Computed values

When tetragonal La₂Fe₂O₃S₂ (I4/mmm, #139) (+2.4% strain along [110], no Poisson relaxation) is calculated with r2SCAN, the average nearest-neighbor distance ⟨d_NN⟩ is 2.319 angstrom, the shortest bond length from O to its first coordination sphere is 2.037 angstrom and the largest O–ligand distance in the first coordination shell is 2.379 angstrom. When trigonal AcMnTeO₆ (P312, #149) is calculated with PBEsol+SOC, the largest atomic spin magnetic moment is 3.596 Bohr magnetons and the largest orbital moment magnitude on any atom is 0.019 Bohr magnetons. When tetragonal USAs (P4/nmm, #129) is calculated with AM05, the magnetization M is 0.73 μB per atom. In experiments on it, the saturation moment per atom is 0.39 μB (4.2 K, spontaneous moment from easy-axis magnetisation). When tetragonal ordered Ba₀.₂₅Ca₀.₇₅Se (I4/mmm, #139) is calculated with HSE06, the V/N is 29.1 Å^3/atom. When bixbyite-type iron sesquioxide is calculated with r2SCAN, the magnetization M is 2.00 μB per atom. In the lab, Fe2O3 (γ (maghemite)) shows a saturation moment per atom of 0.478 μB (0 K). When orthorhombic Zr₂Ti₂Fe₂As₃ (Ima2, #46) is calculated with HSE06 (remark: doubtful: it includes the strain energy of another functional's geometry), the ΔE_f is -0.51 eV/atom. We ran HISS on orthorhombic SrCaIrPtSn₄ (Amm2, #38) (+1% (001) biaxial strain) and found that its V/N is 23.5 Å^3/atom. We ran PBEsol on monoclinic UCd₂O₅ (C2/c, #15) and found that its directional harmonic mean hole mass ⟨1/m_h*⟩⁻¹ is 2.211 m_e. When rhombohedral MgSc₂HfO₆ (R3, #146) is calculated with SCAN, the theoretical E_gap is 5.14 eV. We ran MACE-MPA-0 (machine-learned potential) on trigonal Mg₃Pd₄Ga₂ (P-3m1, #164) (+1.2% (0001) biaxial strain) and found that its elastic strain energy is 2.949 meV/atom and its average in-plane stress (tensile positive) is 2.423 GPa. We ran HSE06 on In2ZrBr2I4 (C2/m) and found that its ΔE_f is -1.04 eV/atom. We ran PET-MAD-S 1.6 (machine-learned potential) on orthorhombic NbRu₄Al₃ (Cmmm, #65) and found that its ΔE_f is -0.70 eV/atom. When tetragonal ordered Cd₀.₅Zn₀.₅Se₀.₂₅Te₀.₇₅ (P-4m2, #115) is calculated with MACE-MPA-0 (machine-learned potential), the ΔE_f is -0.51 eV/atom. When tetragonal NbMoAl₆ (P4/mmm, #123) (-3% uniaxial deformation along [001]) is calculated with r2SCAN+SOC, the theoretical E_gap is 0.00 eV. We ran r2SCAN+SOC on tetragonal ordered Cs₀.₅Rb₀.₅F₂ (I4₁/amd, #141) (remark: doubtful) and found that its directional harmonic mean hole mass ⟨1/m_h*⟩⁻¹ is 1.056 m_e. We ran PBEsol on monoclinic Co₂NiCu (P2₁/m, #11) (-3% uniaxial deformation along [100]) and found that its V/N is 10.5 Å^3/atom. When tetragonal Ca₃Ga₂O₆ (I4/mmm, #139) (-1% uniaxial deformation along [100]) is calculated with r2SCAN, the median photon energy hν for optical transitions is 9.102 eV, the elastic strain energy is 0.161 meV/atom and the uniaxial tensile stress (negative in compression) is -0.365 GPa. We ran r2SCAN on trigonal ordered TaW₄.₅Mo₀.₅ (P-3m1, #164) (-0.8% (11-20) biaxial strain) and found that its V/N is 16.1 Å^3/atom. We ran mBEEF on monoclinic Tl₂AsGeH (P2₁/m, #11) and found that its theoretical E_gap is 0.00 eV. When Y3GaAl3P7 (R3m) is calculated with GW (G0W0@PBEsol), the theoretical E_gap is 1.92 eV. When monoclinic ZnPbHg₆S₈ (Pm, #6) (in the unit cell of ZnPbHg₆Se₈) is calculated with PBEsol, the average nearest-neighbor distance ⟨d_NN⟩ is 2.586 angstrom and the mean distance d_avg of the 4 nearest atoms from the S site is 2.669 angstrom. When tetragonal Ir₁₂Co₂Ni (I4/m, #87) (ε_biax = +1.6% in the (001) plane, all other strains zero) is calculated with PBEsol, the average nearest-neighbor distance ⟨d_NN⟩ is 2.671 angstrom, the shortest bond length from Ir to its first coordination sphere is 2.664 angstrom and the largest Ir–ligand distance in the first coordination shell is 2.756 angstrom. When trigonal CoPtPd₂Si₅ (P3m1, #156) is calculated with HSEsol, the theoretical E_gap is 0.00 eV. We ran SCAN on BaHfSe3 (Amm2) and found that its strong-absorption onset (α = 10 μm⁻¹) is 1.708 eV, its reflectance (589 nm) is 33.97 %, its refractive index at 589 nm is 3.552, its imaginary refractive index (589 nm) is 0.892, its refractive index at 193 nm is 2.277 and its imaginary refractive index (193 nm) is 1.616.